{"formula": "Al3As2Sb", "sg": "Imm2", "case": "under biaxial strain of -1% in the (001) plane", "xc": "GGA-PBEsol", "calculated minimum vertical band gap [eV]": 0.933}
{"formula": "HfSnSiGeO8", "sg": "Imm2", "xc": "GGA-PBE", "calculated minimum vertical band gap [eV]": 1.825}
{"formula": "YGa2N3", "sg": "P-3m1", "xc": "GGA-PBE", "calculated minimum vertical band gap [eV]": 1.388}
{"formula": "gallium selenide (GaSe)", "case": "2D slab", "xc": "GLLB-SC", "calculated minimum vertical band gap [eV]": 3.075}
{"formula": "GeSi2O6", "sg": "C2", "case": "under biaxial strain of +3.6% in the (010) plane", "xc": "HSE", "calculated minimum vertical band gap [eV]": 6.255}
{"formula": "LiAgF2", "sg": "R-3m", "xc": "HSE06@PBE", "calculated minimum vertical band gap [eV]": 5.037}
{"formula": "Cu4TiS4", "sg": "I-42m", "xc": "r²SCAN", "calculated minimum vertical band gap [eV]": 1.898}
{"formula": "SnSi5Ge6", "sg": "Pm", "case": "+5.4% shear strain between [010] and [100]", "xc": "HSE", "calculated minimum vertical band gap [eV]": 0.793}
{"formula": "ordered Ge0.5Sn0.5O", "case": "2D slab", "xc": "GGA-PBEsol", "calculated minimum vertical band gap [eV]": 2.812}
{"formula": "sodium niobate (NaNbO3)", "sg": "R3c", "xc": "HSE06@PBE", "calculated minimum vertical band gap [eV]": 4.568, "experiment": "NaNbO3 (Pbcm): smallest direct gap 4.45 eV (295 K, spectroscopic ellipsometry)"}
{"formula": "ordered Ge0.1Si0.9", "sg": "R3m", "xc": "GGA-PBEsol", "calculated minimum vertical band gap [eV]": 1.349}
{"formula": "Ba2TiSnO6", "sg": "P4/mmm", "xc": "HSE", "calculated minimum vertical band gap [eV]": 3.433}
{"formula": "silicon carbide (SiC)", "sg": "P3m1", "case": "under biaxial strain of +2.4% in the (10-10) plane", "xc": "GW (G0W0 from PBEsol)", "calculated minimum vertical band gap [eV]": 3.704, "experiment": "unstrained SiC (cubic, F-43m): smallest direct gap 6.0 eV (300 K)"}
{"formula": "MgCdSTe", "sg": "R3m", "case": "under biaxial strain of -1% in the (11-20) plane", "xc": "PBE0@PBE", "calculated minimum vertical band gap [eV]": 2.129}
{"formula": "cubic perovskite PZO", "case": "optimized from Pm-3m input geometry", "xc": "GGA-PBEsol", "calculated minimum vertical band gap [eV]": 2.343}
{"formula": "ordered In1.5Al0.5O3", "sg": "R3", "xc": "HSE06@PBE", "calculated minimum vertical band gap [eV]": 3.445}
{"formula": "Pt3SSe5", "sg": "P3m1", "case": "fixed Sn3SSe5 cell", "xc": "PBE0", "calculated minimum vertical band gap [eV]": 1.880}
{"formula": "ordered W0.5Mo0.5O3", "sg": "Pm", "case": "under biaxial strain of +2% in the (001) plane", "xc": "GW (G0W0 from PBE)", "calculated minimum vertical band gap [eV]": 3.988}
{"formula": "BaSrHf2O6", "sg": "P4/mmm", "xc": "RPBE", "calculated minimum vertical band gap [eV]": 4.093}
{"formula": "zinc-blende InAs", "sg": "F-43m", "case": "+4.5% shear strain between [001] and [110]", "xc": "PBE0", "remark": "doubtful: the step to a band edge, which was taken from another method's bands, may not hold here", "calculated minimum vertical band gap [eV]": 0.610, "experiment": "unstrained InAs (zinc blende, F-43m): band gap 0.36 eV"}
{"formula": "B3P2N", "sg": "Cmc2_1", "xc": "GFN1-xTB (tight binding)", "calculated minimum vertical band gap [eV]": 1.975}
{"formula": "ordered Cd0.25Zn0.75O", "sg": "P3m1", "case": "under biaxial strain of +0.75% in the (0001) plane", "xc": "HSE06@PBE", "calculated minimum vertical band gap [eV]": 1.738, "experiment": "Cd0.25Zn0.75O (alloy, P63mc): band gap 2.46 eV (film, near-band-edge luminescence)"}
{"formula": "ordered In0.5Al1.5O3", "sg": "R3", "xc": "r²SCAN", "calculated minimum vertical band gap [eV]": 4.557}
{"formula": "LiHTa2O6", "sg": "R3", "case": "pressurized to 20 GPa", "xc": "GGA-PBE", "calculated minimum vertical band gap [eV]": 3.776}
{"formula": "Ge3Sb2S3Te3", "sg": "Cm", "case": "under biaxial strain of +0.75% in the (100) plane", "xc": "r²SCAN", "calculated minimum vertical band gap [eV]": 0.667}
{"formula": "GaIn3O6", "sg": "Pm", "case": "+2% uniaxial strain along [100]", "xc": "HSE06@PBE", "calculated minimum vertical band gap [eV]": 2.567}
{"formula": "AlB3N4", "sg": "Pmm2", "xc": "HSE06@PBE", "calculated minimum vertical band gap [eV]": 4.269}
{"formula": "SiO2", "sg": "P6222", "case": "+2.4% biaxial strain in the (0001) plane, other dimensions held", "xc": "PBE0@PBE", "calculated minimum vertical band gap [eV]": 8.146, "experiment": "unstrained SiO2 (P42/mnm): optical gap 8.75 eV (single crystal, 290 K, optical absorption threshold)"}
{"formula": "BaCa2Sn3O9", "sg": "P4/mmm", "xc": "PBE0@PBE", "calculated minimum vertical band gap [eV]": 4.703}
{"formula": "ordered Ge0.75Si0.25O2", "sg": "Cmmm", "case": "+1.5% (001) biaxial strain, out-of-plane dimension fixed", "xc": "PBEsol+D3(BJ)", "calculated minimum vertical band gap [eV]": 1.809}
{"formula": "InTe", "sg": "P63/mmc", "xc": "HSE", "calculated minimum vertical band gap [eV]": 1.014, "experiment": "InTe (P63/mmc): band gap 2.1 eV (film, 1 layer, scanning tunnelling spectroscopy)"}
{"formula": "ordered HfS0.25Se1.75", "sg": "P3m1", "case": "under biaxial strain of +1% in the (0001) plane", "xc": "HSE06@PBE", "calculated minimum vertical band gap [eV]": 2.240}